* Sn7Se2Te5 (C2/m): DFT (r2SCAN) lattice parameter a 14.78 Å, unit-cell parameter b 4.433 Å, c-axis length 13.28 Å, density ρ 6.246 g/cm^3, mean NN distance 3.067 Å, lattice angle β of the conventional cell 96.33 degrees
* tetragonal CaLiPb (No. 139): DFT (r2SCAN) V/N 27.1 A^3/atom; vs experimental value: CaLiPb (P-6m2): volume = 25.73 Å³/atom (293 K, diffraction)
* hexagonal CsC (No. 189): DFT (r2SCAN) lowest zone-center optical phonon frequency (negative if imaginary) -47.02 cm-1, ⟨ε_∞⟩ 2.934, n_∞ (orientational average) 1.713, n_e − n_o 0.070
* tetragonal BeOsPb (No. 107): DFT (PBEsol) G_H 85.05 GPa, Hill Young's modulus E_H 210.7 GPa, elastic stiffness coefficient c11 295.5 GPa, elastic stiffness coefficient c12 103.5 GPa, elastic stiffness coefficient c13 52.92 GPa, elastic stiffness coefficient c33 222.9 GPa
* tetragonal La2Co4ZnGe3 (No. 115): TPSS density of states N(E) averaged over approximately E_F ± 0.2 eV 0.944 states/eV per atom
* Ni5Al (Cmmm), -3% uniaxial strain along [001]: PBEsol+DMFT largest persistent d-electron local moment in the paramagnet 0.200 Bohr magnetons, largest instantaneous d-electron local moment 1.024 Bohr magnetons, quasiparticle mass renormalisation 1.813
* CsSbTeO6 (P312): MACE-MPA-0 (machine-learned potential) elastic stiffness coefficient c44 8.78 GPa, Hill-averaged Poisson ratio 0.297, longitudinal sound velocity v_l (polycrystalline) 3.946 km s⁻¹, polycrystalline shear wave velocity 2.121 km s⁻¹, θ_D^el 264.2 K
* rhombohedral CdHg3SeTe3 (No. 160): N12 G_H 14.12 GPa, Hill Young's modulus E_H 37.80 GPa, elastic stiffness coefficient c11 61.56 GPa, elastic stiffness coefficient c12 29.02 GPa, elastic stiffness coefficient c13 25.75 GPa, elastic stiffness coefficient c33 67.09 GPa
* alpha-quartz SiO2 (No. 154), +4.5% [1-100]/[0001] shear strain: PET-OMAD-S (machine-learned potential) lowest zone-center optical phonon frequency (negative if imaginary) 115.3 cm-1
* rhombohedral Cd3Hg2Se2Te3 (No. 160): DFT (r2SCAN) (remark: without LO-TO splitting) ω_max(Γ) 185 cm-1
* rhombohedral K2BaMoWO8 (No. 160): WC (remark: doubtful) directionally averaged hole effective mass (harmonic mean) 3.889 m0
* orthorhombic Ba2Br5 (No. 72), -1.5% isotropic strain within the (001) plane: optPBE-vdW V/N 32.9 A^3/atom
* orthorhombic Pb2Sb2O7 (No. 74): DFT (PBEsol) V/N 14.0 A^3/atom; vs experimental value: Pb2Sb2O7 (Fd-3m): volume = 12.78 Å³/atom (diffraction)
* monoclinic La2GeCN4F2 (No. 12): EV93 ⟨ε_∞⟩ 4.568, n_∞ (orientational average) 2.137
* hexagonal CePdBi (No. 194): hybrid DFT (HSE06) density of states N(E) averaged over approximately E_F ± 0.2 eV 0.134 states/eV per atom, degree of spin polarisation around E_F 71.04 %, maximum local spin moment 1.018 Bohr magnetons
* orthorhombic YNi3Si2 (No. 65): HISS calculated band-gap energy 0.00 eV
* trigonal ordered GaP0.25Sb0.75 (No. 156), constrained to the In4PSb3 lattice: DFT (r2SCAN) mean NN distance 2.707 Å, mean Ga-site bond distance (CN = 4) 2.772 Å
* tetragonal Ca2CuSnN (No. 123): hybrid DFT (HSE06) calculated band-gap energy 0.00 eV
* cubic Cd4SnSiO8 (No. 216): DFT (PBEsol) V/N 12.7 A^3/atom
* Ba2V2Se2OF2 (I4/mmm), -0.75% uniaxial strain along [100]: r2SCAN+D3(BJ) (remark: not the ground state) magnetization M 0.67 μB per atom
* rhombohedral Ga5PAs3Sb (No. 160): DFT (PBEsol) G_H 38.96 GPa, Hill Young's modulus E_H 97.73 GPa, elastic stiffness coefficient c11 122.8 GPa, elastic stiffness coefficient c12 42.36 GPa, elastic stiffness coefficient c13 32.68 GPa, elastic stiffness coefficient c33 135.5 GPa
* CuAl5 (P-1): hybrid DFT (HSE06) calculated band-gap energy 0.00 eV
* orthorhombic Pt3Pd (No. 65), constrained to the Pt3Cu lattice: DFT (r2SCAN) mean NN distance 2.723 Å, mean Pd-site bond distance (CN = 12) 2.735 Å
* tetragonal Si3CGe2 (No. 119): DFT (PBEsol) density of states N(E) averaged over approximately E_F ± 0.2 eV 0.086 states/eV per atom
* hexagonal AgCuGa2O4 (No. 187): DD-PBE0 calculated lowest direct bandgap 3.014 eV
* tetragonal W2TaAl (No. 131): DFT (PBEsol) V/N 15.7 A^3/atom
* trigonal TaMo3S4Se4 (No. 156): rVV10 (remark: without LO-TO splitting) ω_max(Γ) 426 cm-1
* tetragonal LiCd2GaTe4 (No. 121), at p = 6 GPa: DFT (r2SCAN) static ε_r 9.4
* hexagonal Ti3CuN2 (No. 194): DFT (PBEsol) calculated band-gap energy 0.00 eV
* rhombohedral AuCd (No. 166): DFT (LDA) density of states N(E) averaged over approximately E_F ± 0.2 eV 0.301 states/eV per atom
* cubic PtGaGe (No. 216), constrained to the CoGaGe lattice: DFT (PBEsol) density of states N(E) averaged over approximately E_F ± 0.2 eV 0.288 states/eV per atom, average Fermi velocity 10.08 10⁵ m/s
* cubic Zr3TaC (No. 221): PET-MAD-S 1.6 (machine-learned potential) V/N 18.9 A^3/atom